## Pd2Sc2Ge in C2/c, Au substituting for Pd, 1 in 12
optB88-vdW results
remark: doubtful: it includes the strain energy of another functional's geometry
substitution energy: 0.3 eV

## CASN in P2_1
GGA-PBEsol results
transverse speed of sound in a polycrystal: 5.338 km/s
elastic Debye temperature: 779.9 K

## Bi2RuSc3Y3 in P31m
r²SCAN results
density of states within about 0.4 eV of the Fermi level: 0.865 states/eV per atom

## Y2Mg3 in P4/mmm
r2SCAN+D3(BJ)-ATM results
remark: doubtful: it includes the strain energy of another functional's geometry
energy of formation: -0.1 eV/atom

## NiMnSrAs2 in I-4m2, (100)-oriented surface, 6.0 Å film
r²SCAN results
density of states within about 0.2 eV of the Fermi level: 0.460 states/eV per atom
spin polarisation near the Fermi level: -9.44 %
largest spin moment on one atom: 3.635 μB

## LaAlTa2O8 in Cm, neutral Ta vacancy (site 2 of 2), 48-atom cell, from the pure elements
r²SCAN results
defect formation energy: 14.6 eV

## Ga3In2PSb4 in R3m
HSE12s+SOC results
remark: doubtful: the k-points may have missed a band edge, or a crossing of bands
theoretical smallest direct gap: 0.250 eV

## Ruddlesden–Popper Ti2Sr3O7 in I4/mmm
HSE results
theoretical band gap: 3.5 eV
expt.: band gap = 3.14 eV (powder, UV-visible diffuse reflectance)

## NiNbAs in Pnma, (001)-oriented surface, 10.8 Å film
BLYP results
theoretical band gap: 0.0 eV

## HfNiAs2 in Pnma
SevenNet-0 (machine-learned potential) results
remark: without LO-TO splitting
top optical phonon: 231 cm-1

## tantalum ditelluride in R3m, two-dimensional (2D) nanosheet, 2 layers
HSE06+D3(BJ) results
theoretical band gap: 0.0 eV
expt.: bulk TaTe2 (C2/m): band gap = 0 eV (metallic, no gap)

## Bi3O5 in P-1, As substituting for Bi (site 1 of 4), 1 in 12
MS-PBEl results
theoretical widest gap near the Fermi level: 1.561 eV
theoretical gap between filled and empty levels: 1.561 eV

## Ir5Fe4V4 in I4/m, (100)-oriented surface, 4.7 Å film
r²SCAN results
remark: doubtful
theoretical band gap: 0.0 eV

## TiHf2Se4Te2 in C2/m, two-dimensional (2D) nanosheet, 1 layer
rVV10 results
work function: 5.2 eV

## Ag2TeSe4 in Pbam, Sb substituting for Se (2-fold site), 1 in 16
GGA-PBEsol results
density of states within about 0.4 eV of the Fermi level: 0.409 states/eV per atom

## Ti2Hf3Se8Te2, two-dimensional (2D) nanosheet
optPBE-vdW results
work function: 5.3 eV

## Ba8S7O in P-3m1
SevenNet-l3i5 (machine-learned potential) results
energy of formation: -2.1 eV/atom

## GaCuAuSc in F-43m, (110)-oriented surface, 4.5 Å film
r²SCAN results
surface energy: 1.2 J/m2

## WMnAl2O8 in Cmmm
GGA-PBEsol results
bulk modulus: 216 GPa

## Ca3As2P in P-62m, neutral missing P atom, 36-atom cell, from the pure elements
r²SCAN results
defect formation energy: 2.3 eV

## Ni5Ru2Ge2Si2 in P3m1, Cu substituting for Ni (next to 1 Ge, 3 Ni, 6 Ru and 4 Si), 1 in 15
GGA-PBEsol results
remark: doubtful
substitution energy: 0.7 eV

## Ti2MoAu in Fm-3m
TM results
density of states within about 0.2 eV of the Fermi level: 0.952 states/eV per atom
mean Fermi velocity: 3.102 10⁵ m/s

## In2Ga2BAs5 in I-4m2, (100) surface, 4.0 Å film
HISS results
ionization energy: 5.3 eV

## B4P2AsSb in R3m, (11-20)-oriented surface, 6.7 Å film
DFT-LDA results
electron affinity: 5.0 eV